Ga5Al3Sb4As4 [Amm2] by PET-OMat-S (machine-learned potential) → volume 26.8 Å³/atom
LiSi2Sb3 [Imm2] by DFT-r2SCAN → volume 27.9 Å³/atom
TaRh2 [Cmcm], -2.4% biaxial strain in the (010) plane by DFT (LDA) → volume 14.2 Å³/atom
CdMg2S2Se [R3m], under an applied pressure of 8 GPa by HISS → volume 21.9 Å³/atom
Ca2S3O3 [C2] by BEEF-vdW → volume 18.2 Å³/atom
Tl3BiSe4 [I4/mmm] by PET-MAD-S 1.6 (machine-learned potential) → volume 28.5 Å³/atom
RbKAuAs [Ama2], under an applied pressure of 6 GPa by r2SCAN+D4 → volume 25.9 Å³/atom
BaWS4 [I41/a] by SevenNet-0+D3(BJ) (machine-learned potential) → volume 27.5 Å³/atom
Ga2Se2S [Cm] by DFT (LDA) → volume 21.3 Å³/atom
RuCuBi2O6 [R3], under an applied pressure of 6 GPa by DFT-HSE06 (remark: not the ground state; doubtful) → volume 12.3 Å³/atom
SrAgSb [P-6m2] by SCAN → volume 28.6 Å³/atom; vs measured: SrAgSb (P63/mmc): volume = 27.93 Å³/atom (diffraction)
GdFe2Si2 [I4/mmm] by LDA+U → volume 14.4 Å³/atom